Computed values

With SevenNet-l3i5 (machine-learned potential), we obtain for Fe2Pd3Pt3 (Fmmm) (remark: not the ground state) a compression modulus of 215 GPa. With mTASK, we obtain for a neutral Ge vacancy in Ge2O8SiSn (P2/m) (48-atom simulation cell) a total spin moment per cell of 4 Bohr magnetons and a maximum site-projected spin moment of 0.771 Bohr magnetons. With r2SCAN, we obtain for the (11-20) surface of Co3Pd2Ni3 (R3m) (6.4 Å film) a work function φ of 4.5 eV. With r2SCAN, we obtain for substitutional Sc on the Al site (6-fold site) in δ-Al3Ni2 (1 of 18 replaced) a lattice parameter along the a axis of 4.039 Å, a c of 4.879 Å, a ⟨d⟩ from the doped site to its 6 NNs of 2.494 Å and a relative change in volume per atom of 2.020 %. Calculations on CSi13 (Imm2) with HSEsol yield a calculated widest band gap in the vicinity of the Fermi level of 0.385 eV and a calculated gap between the highest occupied and lowest unoccupied levels of 0.385 eV. With r²SCAN+rVV10, we obtain for Mo5Nb2Ti (I4/mmm) an electronic density of states near the Fermi level (within about 0.4 eV) of 0.792 states/eV per atom. With PBEsol, we obtain for LaNi2Pd2Pt (Cmmm) a volume per atom of 16 Å³/atom. With r²SCAN+SOC, we obtain for a neutral C interstitial defect in BiMg2O4 (I4_1/amd) (28-atom simulation cell) an electronic density of states near the Fermi level (within about 0.4 eV) of 0.000 states/eV per atom. Calculations on substitutional In on the Ag site in AgAlS2 (silver aluminium sulfide) (P3m1) (1 of 9 replaced) with HSE06 yield a calculated widest band gap in the vicinity of the Fermi level of 1.870 eV and a calculated gap between the highest occupied and lowest unoccupied levels of 1.870 eV. Experiment gives undoped AgAlS2 (I-42d) a band gap of 3.13 eV (single crystal, room-temperature gap). Calculations on substitutional Nb on the Cu site in T′-lanthanum cuprate (1 of 5 replaced) with r2SCAN yield a lattice parameter along the a axis of 4.046 Å, a c of 12.58 Å, a ⟨d⟩ from the doped site to its 4 NNs of 1.950 Å and a relative change in volume per atom of 2.433 %. With PBEsol, we obtain for GeO8Si3 (P2_12_12) a volume per atom of 15 Å³/atom. Calculations on MnB (manganese monoboride) (Cmcm) with OFR2 yield an electronic density of states near the Fermi level (within about 0.4 eV) of 0.502 states/eV per atom, an electron spin polarization in an energy window around EF of 13.68 % and a maximum site-projected spin moment of 1.891 Bohr magnetons. With PBEsol, we obtain for a neutral Mg vacancy in Cd2MgSeTe2 (C2) (24-atom host supercell, chemical potentials taken from the elemental phases) an E_form of 3.1 eV. With r²SCAN+rVV10, we obtain for Si substituting for Al in Sc4AlN3 (P63/mmc) (25% Si) an electronic density of states near the Fermi level (within about 0.4 eV) of 0.216 states/eV per atom. With PET-OMat-S (machine-learned potential), we obtain for CuAg3Hg2Si2S8 (P1) a transverse wave speed cT in a polycrystalline solid of 1.898 km/s and a Debye temperature (elastic) of 226.5 K. Calculations on CuGa4Mg4Pt23 (I4/mmm) with PBEsol yield an electronic density of states near the Fermi level (within about 0.4 eV) of 0.648 states/eV per atom.